Computed values

compound, space group, system, experimental value, functional, volume per atom [Å3/atom]
tetragonal InSe2Tl, "I-4m2, No. 119", -, InSe2Tl (I4/mcm): volume = 27.90 Å³/atom (diffraction), r²SCAN+rVV10, 28.7
trigonal Br6Na2Pt, "P-31m, No. 162", -, -, r2SCAN, 28.3
orthorhombic AgLaO6Tc2, "Pmma, No. 51", -, -, r2SCAN, 12.1
Sc2HfWOs2, P4/mmm, -, -, r2SCAN, 17.6
PbFCl-type ClOPr, -, -, volume = 18.63 Å³/atom (diffraction), r2SCAN, 19.1
CaB2O3F2, P31m, -, -, PBE, 9.8
LuPaO4, C2/m, -, -, r2SCAN, 12.6
cubic Mn2Po4Zn, "Fd-3m, No. 227", -, -, r2SCAN, 30.3
hexagonal Ru2Sc, "P6_3/mmc, No. 194", -, -, r2SCAN, 16.1
orthorhombic AlKP2Rb2, "Ibam, No. 72", -, -, r²SCAN+rVV10, 29.7
orthorhombic Ac2BaNiO5, "Immm, No. 71", -, -, r²SCAN+U, 16.6
triclinic Cl6CrTiTl2, "P1, No. 1", -, -, r2SCAN, 26.2
SrFeN, Cmcm, -, -, r2SCAN, 20.2
CsTl4I5, R-3m, -, -, PBE, 43.2
monoclinic CrO4Rb2, "C2/m, No. 12", -, CrO4Rb2 (Pnma): volume = 18.61 Å³/atom (diffraction), r2SCAN, 18.7
triclinic AgBr6PtRb2, "P-1, No. 2", -, -, HSEsol, 29.8
triclinic AuBr7Te, "P-1, No. 2", -, -, r²SCAN+rVV10, 32.8
NP-LaPdSn, -, -, -, r2SCAN, 24.6
monoclinic O5Sb2Tc, "C2/m, No. 12", -, -, r2SCAN, 16.2
monoclinic Ge3Te8Tl4, "C2, No. 5", -, -, r²SCAN+rVV10, 32.6
Y2CBr2, P-3m1, -, -, r²SCAN+rVV10, 23.7
WC-type SZr, -, no spin, SZr (P4/nmm): volume = 19.88 Å³/atom (diffraction), r2SCAN, 17.9
tetragonal BO4Ta, "I-4, No. 82", -, BO4Ta (I41/amd): volume = 8.82 Å³/atom (diffraction), r2SCAN, 18.0
rhombohedral CrNa2O6Os, "R-3, No. 148", -, -, r2SCAN, 10.6
BaMnS4, I-42d, -, -, r2SCAN, 27.1
monoclinic H4P2, "P2_1/c, No. 14", -, -, r²SCAN+D4, 13.5
monoclinic AlCsTe2, "C2/c, No. 15", -, -, HSEsol, 40.0
rhombohedral ILa2Ni2, "R-3m, No. 166", -, -, r2SCAN, 26.2
hexagonal O3TiZr2, "P-62m, No. 189", -, -, r²SCAN+U, 12.2
hexagonal SiV3, "P6_3/mmc, No. 194", -, SiV3 (Pm-3n): volume = 13.30 Å³/atom (diffraction), PBE, 13.2
Cu2Te, Fm-3m, -, -, rev-vdW-DF2, 19.3
monoclinic Ge2IrU2, "C2/m, No. 12", no spin, -, r2SCAN, 19.7